GGA-PBEsol predicts that NaLiTa2O6 (R3) (+3% uniaxial strain along [1-100]) (remark: doubtful: the k-points may have missed a band edge, or a crossing of bands) has a calculated band-gap energy of 3.18 eV. Stillinger-Weber (force field) predicts that cubic cadmium telluride has a mean atomic volume of 34.0 Å³ per atom. When it is measured, the volume is 34.01 Å³/atom (diffraction). GGA-PBEsol predicts that rhombohedral double perovskite TaBiBa₂O₆ has a frequency of the lowest Γ-point optical mode (negative values denote imaginary frequencies) of 17.56 cm^-1. r2SCAN+D3(BJ) predicts that Mg3CdZn4O8 (Pm) has a hole effective mass (harmonic mean over directions) of 0.814 mₑ. DFT-LDA predicts that Sn₅C₄Ge (R3m) has a DOS near E_F (about ±0.2 eV) of 0.319 states/eV per atom. PET-OMat-S (machine-learned potential) gives YZnSn (Imma) (remark: without LO-TO splitting) a maximum zone-center phonon frequency (no LO-TO splitting) of 204 cm^-1. GFN1-xTB (tight binding) predicts that SnSi₄Ge₅ (R3m) (+1.6% uniaxial strain along [0001], other dimensions held) has an E(ε) − E(0) of 2.482 meV per atom and a uniaxial tensile stress (negative in compression) of 2.027 GPa. DFT-LDA predicts that Al₂In₄N₄AsP (Cm) (+3% uniaxial strain along [010], other dimensions held) has an E(ε) − E(0) of 8.317 meV per atom and a uniaxial tensile stress (negative in compression) of 5.188 GPa. GW (G0W0@PBE) gives GeSnSSe (R3m) (remark: doubtful: the gap is so narrow that the bands may be crossed or inverted) a calculated smallest valence-to-conduction band gap at the same k-point of 0.135 eV. PBE+D3(BJ) gives Sn3S5Se (P3m1) (-1.5% biaxial strain in the (0001) plane) a lattice parameter a of 3.641 Å, a c-axis length of 17.74 Å, a crystal density of 4.856 g cm⁻³, an average nearest-neighbour interatomic distance of 2.587 Å, a shortest S–X distance (X in the first shell) of 2.574 Å and a distance from S to its farthest first-shell neighbor of 2.579 Å. PET-MAD-S 1.6 (machine-learned potential) predicts that bronze-phase titania (+0.75% uniaxial strain along [010]) has a mean atomic volume of 11.9 Å³ per atom. Experimentally, unstrained TiO2 (P42/mnm) has a volume of 10.39 Å³/atom (diffraction). EAM (force field) gives NiAl (nickel monoaluminide) (P3̄m1) (remark: doubtful: it relaxed to a cell whose proportions differ from the given one's by over 8%) a mean atomic volume of 13.7 Å³ per atom. As measured, NiAl (Pm-3m) has a volume of 11.96 Å³/atom (diffraction).